Simulation summary

Crystal, Symmetry, Case, Functional, Remark, Result, lab value
hexagonal WO3, P6/mmm, "Ti substituting for W, 16.7% Ti", DFT-r2SCAN, doubtful, computed widest gap near the Fermi level 0.663 eV, "WO3 (hexagonal, P6/mmm): band gap 2.74 eV (nanostructure, UV-vis diffuse reflectance)"
Ir3RuO8, Immm, -, DFT-r2SCAN, -, density 10.56 g/cm³; mean distance to the nearest neighbour 1.953 Å; lattice constant a 6.297 Å; lattice constant b 6.342 Å; lattice constant c 6.344 Å; mean distance from Ru to its 6 nearest neighbours 1.973 Å, -
MnAu14Ge, Amm2, "neutral vacant gold site (site 4 of 7), 32-atom supercell, referenced to the pure elements", DFT-HSE06, doubtful: it includes the strain energy of another functional's geometry, defect formation energy 0.11 eV, -
rock-salt ZnO, -, "(110) facet, 7.6 Å slab", MACE-MPA-0 (machine-learned potential), -, surface energy 1.44 J/m2, -
ordered Cd0.5Hg0.5S0.25Te0.75, R3m, "arsenic on the sulfur site, on 1 of 4 sublattice sites", DFT-HSE06, -, computed widest gap near the Fermi level 0.329 eV; computed gap between filled and empty levels 0.000 eV, -
Ta5Rh, Cmmm, -, DFT-HSE06, -, density of states within about 0.4 eV of the Fermi level 0.598 states/eV per atom, -
WC-type HfS, -, "oxygen on the sulfur site, on 1 of 18 sublattice sites", DFT-HSE06, -, density of states within about 0.4 eV of the Fermi level 0.065 states/eV per atom, -
Nb4O5, P42/nmc, "ruthenium on the niobium site, on 1 of 16 sublattice sites", DFT-r2SCAN, -, lattice constant a 6.622 Å; lattice constant c 4.850 Å; mean distance from the doped site to its 5 nearest neighbours 2.150 Å; change in volume per atom -0.363 %, -